## LaGa2 intermetallic (P6/mmm, no. 191)
r2SCAN results
E_f: -0.82 eV per atom
experiment: formation enthalpy = -208 kJ/mol (give or take 0.025, by direct synthesis calorimetry)

## P1 S1 Sc2 (P4/mmm, no. 123)
r2SCAN, from the Fermi surface results
⟨ħω_p⟩: 4.97 eV

## S8 Sr1 Ti1 Tl5 V1 (P2, no. 3)
r2SCAN+rVV10 results
bulk modulus: 32 GPa

## cesium rubidium indium antimonide CsRbInSb2 (Pnma, no. 62)
Boltzmann equation in r2SCAN+rVV10 results
wave-like tunneling fraction of the lattice thermal conductivity at 300 K from the Boltzmann transport equation with r2SCAN: 26.00 %
κph anisotropy ratio (max/min, 300 K, r2SCAN-BTE): 1.44
worst-direction phonon thermal conductivity kph at 300 K (Boltzmann transport, r2SCAN): 0.28 W/m-K
r2SCAN BTE mode-averaged phonon linewidth normalized by frequency at 300 K: 2.90 %
average κ_lat (r2SCAN+vdW, 300 K): 0.35 W/m-K

## cryolite-type Na3MnF6
r2SCAN+U results
bulk modulus: 52 GPa

## magnesium zirconium nitride MgZr3N4 (P63/mmc, no. 194)
PBEsol results
density: 6.37 g/cm3
energy above the convex hull of competing phases: 27 meV per atom
DOS(EF): 0.12 per eV per atom

## Sr3LuBi3 (P213), temperature: 600, bands: hse06, carriers: electrons, doping: 19
r2SCAN's bands fitted to HSE06's (with spin-orbit coupling) results
Eg of the adopted band structure in HSE06 with spin-orbit interaction: 0.43 eV

## AgHgCdInS4 (Pc), (110) surface
r2SCAN+rVV10 results
surface energy γ: 0.40 J/m²

## H1 O2 V1 (01-15) surface (R3m, no. 160)
r2SCAN+rVV10 results
remark: may be polar
surface energy γ: 1.16 J/m²

## Sc4Zr5 (R-3m), (01-12) surface
r2SCAN results
electron work function: 3.56 eV

## calcium yttrium bismuth selenide CaY7Bi2Se6 (Fm-3m, no. 225)
r2SCAN+rVV10, from the optical spectrum results
intraband plasma energy ħω_p: 3.99 eV

## yttrium molybdenum oxide Y2Mo3O12 (C2/c, no. 15), (010) face
r2SCAN results
VBM depth below vacuum: 8.08 eV

## Ca5 Ge2 N6 (C2/m, no. 12)
r2SCAN results
net spin moment: 0.00 μB per atom

## NiBeP (F-43m)
r2SCAN results
electron-phonon resistivity at 300 K: 18.9 μΩ·cm

## magnesium indium aluminum sulfide MgInAlS4 (Imma, no. 74), bands: hse06, direction: fastest, kelvin: 300, field: 100, length: 50
ensemble Monte Carlo (on r2SCAN's valleys corrected by HSE06) results
transient electron drift velocity averaged over the initial 50 nm at 100 kV/cm: 2.30 10⁷ cm/s
Monte Carlo electron mobility along the field: 540 cm²/(V s)

## potassium uranium sulfide K2US4 (I4/mmm, no. 139)
HSE06 results
calculated minimum vertical gap between the valence and conduction bands: 1.32 eV
calculated energy gap including spin-orbit interaction: 0.92 eV